Calculated properties

crystal  space group  system  method  remark  result  lab value
Fe2CoNi  Cm  (010) surface, 5.0 Å film  r2SCAN+rVV10  -  theoretical electronic band gap 0.00 eV  -
ordered Ge0.25Si0.75O2  Cmmm, orthorhombic  neutral silicon vacancy (site 2 of 2), 24-site supercell  PBEsol  doubtful: the moment doesn't fit the electron count, so bands are partly filled on this k-mesh  net spin magnetic moment per cell 3.031 μ_B; largest local spin magnetic moment μ_spin 0.494 μ_B  -
In2GaP2As (100) surface  Imm2, orthorhombic  slab thickness = 6.2 Å  MACE-MPA-0+D3(BJ) (machine-learned potential)  -  surface formation energy 0.79 J m-2  -
zinc silicon nitride (ZnSiN2)  P3m1, trigonal  neutral nitrogen vacancy (next to 3 Si and 1 Zn), 36-atom host supercell, chemical potentials taken from the elemental phases  LDA  -  formation energy E_f 5.16 eV  -
titanium orthosilicate (TiSiO4)  P321, trigonal  gallium on the silicon site, 1-in-6 replacement  PBEsol  doubtful: the moment doesn't fit the electron count, so bands are partly filled on this k-mesh  net spin magnetic moment per cell 0.837 μ_B; largest local spin magnetic moment μ_spin 0.101 μ_B  -
B20 cobalt monosilicide (001) surface  P213, cubic  slab thickness = 13.2 Å  PBEsol  -  surface formation energy 2.25 J m-2  -
gallium(II) sulfide (GaS)  -  isolated sheet  HSE06+D3(BJ)  -  theoretical max. energy gap near EF 3.329 eV; theoretical HOMO-LUMO energy gap ΔEHL 3.329 eV  -
BaSrNF  R3m  (11-20) surface, 7.7 Å film  HSE06@PBE  -  theoretical direct band gap 1.536 eV  -
delta3-molybdenum mononitride  -  sulfur on the nitrogen site (site 2 of 2), dopant: S, 4.17%  PBEsol  -  electronic density of states near the Fermi level (within about 0.4 eV) 0.407 states/eV per atom  -
Ti4HgPbC2  P-6m2, hexagonal  gallium on the lead site, 1-in-4 replacement  PBEsol  -  a 3.114 Å; unit-cell edge length c 13.85 Å; mean distance between the dopant and its 12 nearest neighbours 3.027 Å; per-atom volume change ΔV/V0 -1.645 %  -
ordered Al0.5In0.5As0.25Sb0.75  Cmm2, orthorhombic  -  PET-OMAD-S+D3(BJ) (machine-learned potential)  -  E_mix (ref. Al4AsSb3 and In4AsSb3, both P-43m) 6.422 meV per atom  -
NbN  I41md  (110) surface, 17.5 Å film  r2SCAN  -  theoretical electronic band gap 0.40 eV  bulk NbN (Fm-3m): band gap 0 eV (a metal, no gap)
B1 gallium nitride  -  neutral nitrogen self-interstitial, 32-site supercell  PBE  doubtful: the moment doesn't fit the electron count, so bands are partly filled on this k-mesh  theoretical max. energy gap near EF 0.208 eV; theoretical HOMO-LUMO energy gap ΔEHL 0.000 eV  undoped GaN (wurtzite, P63mc): band gap 3.44 eV (300 K)
TaNb3N4O4  Cm  -  HSE06@PBE  -  theoretical electronic band gap 3.14 eV  -
PdPt3Se8  R-3, rhombohedral  -  MACE-MPA-0 (machine-learned potential)  -  cell volume per atom 20.0 Å3/atom  -
CaHBr  P4/nmm  sheet, 2 layers  r2SCAN+D4  -  ionization potential 7.22 eV  -
rutile-type iridium oxide  -  neutral iridium vacancy, Ir-rich case, periodic cell with 24 atoms  PBE  doubtful: it includes the strain energy of another functional's geometry  formation energy E_f 2.49 eV  -
alpha-PbO  P4/nmm  Sn substituting for Pb, 1 in 16  LDA  doubtful: it includes the strain energy of another functional's geometry  energy of substitution -0.51 eV  -
PtNi3  Cmmm, orthorhombic  -  EAM (force field)  -  cell volume per atom 11.5 Å3/atom  -
ordered W0.5Mo0.5S1.75Se0.25  Pm, monoclinic  -  r2SCAN  -  harmonic average of the effective mass of holes over crystal directions 0.662 mₑ  -
Na6CdCl8  Fm-3m  neutral Na vacancy, 30-atom cell  PBE  -  theoretical max. energy gap near EF 4.157 eV; theoretical HOMO-LUMO energy gap ΔEHL 0.000 eV  -
tantalum digermanide (TaGe2)  P3212, trigonal  neutral tantalum antisite on the germanium site, 27-site supercell  PBEsol  -  mean radial displacement of the defect's first coordination shell (positive outward) 0.008 Å; maximum atomic displacement in the host lattice 0.110 Å  -
Si2CGe  P3m1  neutral Si vacancy (site 1 of 4), 32-atom cell, from the pure elements  PBEsol  doubtful  formation energy E_f 0.25 eV  -
Ta2Si3C5  R3m, rhombohedral  neutral interstitial lithium atom, 40-atom host supercell, chemical potentials taken from the elemental phases  PBEsol  doubtful  formation energy E_f 0.17 eV  -
LaYO3  P-3m1  Sr substituting for La, 1 in 6  r2SCAN  -  net spin magnetic moment per cell 1 μ_B; largest local spin magnetic moment μ_spin 0.174 μ_B  -
ordered Ta0.75Nb0.25As0.75P0.25  C2, monoclinic  tungsten on the niobium site, 1-in-4 replacement  PBE  -  energy of substitution 1.61 eV  -
LiFeF4  Cmmm, orthorhombic  -  PBE+U  not the ground state  theoretical electronic band gap 2.74 eV  -
o-silicon phosphide  -  -  HSE06@PBE  -  theoretical direct band gap 1.744 eV  band gap 1.71 eV
ordered Hf0.8Zr0.2Se2  C2/m, monoclinic  -  LDA  -  theoretical electronic band gap 0.40 eV  -
alpha-ThSi2-type strontium disilicide (110) surface  -  slab thickness = 7.8 Å  PBEsol  -  surface formation energy 0.82 J m-2  -
ordered Si0.5Sn0.125Ge0.375  P-43m, cubic  -  r2SCAN  -  heat of formation 0.08 eV/atom  -
K3TaO8  I-42m, tetragonal  -  MACE-MPA-0 (machine-learned potential)  -  heat of formation -1.62 eV/atom  -